r2SCAN+rVV10 gives β-gallium(II) sulfide (space group P6$_{3}$/mmc, hexagonal) a lattice thermal conductivity κ$_{a}$ at room temperature from r2SCAN BTE calculations of 40.45 W/mK, a r2SCAN lattice thermal conductivity κ$_{L}$ in the b direction at room temperature from the phonon Boltzmann equation of 40.45 W/mK, a c-axis phonon thermal conductivity κ$_{ph}$ at room temperature (Boltzmann transport equation, r²SCAN meta-GGA) of 3.06 W/mK, a phonon mean free path at 50% cumulative lattice thermal conductivity at room temperature (BTE, r2SCAN) of 143.4 nm, a Tr(κ$_{L}$)/3 of the isotopically pure material at room temperature (BTE, r2SCAN functional) of 30.06 W/mK and a four-phonon contribution to the total scattering rate of heat-carrying phonons at room temperature (BTE, r2SCAN) of 11.3 %. When GaS (P63/mmc) is measured, the thermal conductivity is 10 W/(m K) (single crystal, in the basal plane, 295 K, steady-state heat flow).
r2SCAN+rVV10 predicts that GaSrGeH (space group P3m1, trigonal) has a lattice thermal conductivity κ$_{a}$ at room temperature from r2SCAN BTE calculations of 10.81 W/mK, a r2SCAN lattice thermal conductivity κ$_{L}$ in the b direction at room temperature from the phonon Boltzmann equation of 10.81 W/mK, a c-axis phonon thermal conductivity κ$_{ph}$ at room temperature (Boltzmann transport equation, r²SCAN meta-GGA) of 6.67 W/mK, a phonon mean free path at 50% cumulative lattice thermal conductivity at room temperature (BTE, r2SCAN) of 30.6 nm, a Tr(κ$_{L}$)/3 of the isotopically pure material at room temperature (BTE, r2SCAN functional) of 9.74 W/mK and a four-phonon contribution to the total scattering rate of heat-carrying phonons at room temperature (BTE, r2SCAN) of 8.6 %.
r²SCAN predicts that magnesium germanium nitride (space group I$\bar{4}$2d, tetragonal) has a lattice thermal conductivity κ$_{a}$ at room temperature from r2SCAN BTE calculations of 65.59 W/mK, a r2SCAN lattice thermal conductivity κ$_{L}$ in the b direction at room temperature from the phonon Boltzmann equation of 65.59 W/mK, a c-axis phonon thermal conductivity κ$_{ph}$ at room temperature (Boltzmann transport equation, r²SCAN meta-GGA) of 70.88 W/mK, a phonon mean free path at 50% cumulative lattice thermal conductivity at room temperature (BTE, r2SCAN) of 188.4 nm, a Tr(κ$_{L}$)/3 of the isotopically pure material at room temperature (BTE, r2SCAN functional) of 75.32 W/mK and a four-phonon contribution to the total scattering rate of heat-carrying phonons at room temperature (BTE, r2SCAN) of 2.0 %.
r²SCAN predicts that HfBa$_{6}$O$_{8}$ (space group Fm$\bar{3}$m, cubic) has a lattice thermal conductivity κ$_{a}$ at room temperature from r2SCAN BTE calculations of 1.85 W/mK, a r2SCAN lattice thermal conductivity κ$_{L}$ in the b direction at room temperature from the phonon Boltzmann equation of 1.85 W/mK, a c-axis phonon thermal conductivity κ$_{ph}$ at room temperature (Boltzmann transport equation, r²SCAN meta-GGA) of 1.85 W/mK, a phonon mean free path at 50% cumulative lattice thermal conductivity at room temperature (BTE, r2SCAN) of 7.5 nm, a Tr(κ$_{L}$)/3 of the isotopically pure material at room temperature (BTE, r2SCAN functional) of 1.85 W/mK and a four-phonon contribution to the total scattering rate of heat-carrying phonons at room temperature (BTE, r2SCAN) of 12.3 %.
r2SCAN+rVV10 gives ordered GaSb$_{0.5}$As$_{0.5}$ (space group I$\bar{4}$2d, tetragonal) a lattice thermal conductivity κ$_{a}$ at room temperature from r2SCAN BTE calculations of 22.67 W/mK, a r2SCAN lattice thermal conductivity κ$_{L}$ in the b direction at room temperature from the phonon Boltzmann equation of 22.67 W/mK, a c-axis phonon thermal conductivity κ$_{ph}$ at room temperature (Boltzmann transport equation, r²SCAN meta-GGA) of 19.90 W/mK, a phonon mean free path at 50% cumulative lattice thermal conductivity at room temperature (BTE, r2SCAN) of 184.2 nm, a Tr(κ$_{L}$)/3 of the isotopically pure material at room temperature (BTE, r2SCAN functional) of 22.12 W/mK and a four-phonon contribution to the total scattering rate of heat-carrying phonons at room temperature (BTE, r2SCAN) of 10.0 %.
r2SCAN+rVV10 predicts that Zn2Si2As3P (space group C2) has a lattice thermal conductivity κ$_{a}$ at room temperature from r2SCAN BTE calculations of 20.68 W/mK, a r2SCAN lattice thermal conductivity κ$_{L}$ in the b direction at room temperature from the phonon Boltzmann equation of 21.54 W/mK, a c-axis phonon thermal conductivity κ$_{ph}$ at room temperature (Boltzmann transport equation, r²SCAN meta-GGA) of 21.92 W/mK, a phonon mean free path at 50% cumulative lattice thermal conductivity at room temperature (BTE, r2SCAN) of 318.1 nm, a Tr(κ$_{L}$)/3 of the isotopically pure material at room temperature (BTE, r2SCAN functional) of 22.43 W/mK and a four-phonon contribution to the total scattering rate of heat-carrying phonons at room temperature (BTE, r2SCAN) of 7.8 %.
r²SCAN predicts that Ta2Ni3Se8 (space group Pbam) has a lattice thermal conductivity κ$_{a}$ at room temperature from r2SCAN BTE calculations of 3.80 W/mK, a r2SCAN lattice thermal conductivity κ$_{L}$ in the b direction at room temperature from the phonon Boltzmann equation of 2.33 W/mK, a c-axis phonon thermal conductivity κ$_{ph}$ at room temperature (Boltzmann transport equation, r²SCAN meta-GGA) of 19.03 W/mK, a phonon mean free path at 50% cumulative lattice thermal conductivity at room temperature (BTE, r2SCAN) of 84.5 nm, a Tr(κ$_{L}$)/3 of the isotopically pure material at room temperature (BTE, r2SCAN functional) of 8.60 W/mK and a four-phonon contribution to the total scattering rate of heat-carrying phonons at room temperature (BTE, r2SCAN) of 4.2 %.
r²SCAN predicts that RaSb$_{2}$O$_{6}$ (space group Cmcm, orthorhombic) has a lattice thermal conductivity κ$_{a}$ at room temperature from r2SCAN BTE calculations of 9.14 W/mK, a r2SCAN lattice thermal conductivity κ$_{L}$ in the b direction at room temperature from the phonon Boltzmann equation of 4.26 W/mK, a c-axis phonon thermal conductivity κ$_{ph}$ at room temperature (Boltzmann transport equation, r²SCAN meta-GGA) of 4.53 W/mK, a phonon mean free path at 50% cumulative lattice thermal conductivity at room temperature (BTE, r2SCAN) of 27.9 nm, a Tr(κ$_{L}$)/3 of the isotopically pure material at room temperature (BTE, r2SCAN functional) of 5.99 W/mK and a four-phonon contribution to the total scattering rate of heat-carrying phonons at room temperature (BTE, r2SCAN) of 6.3 %.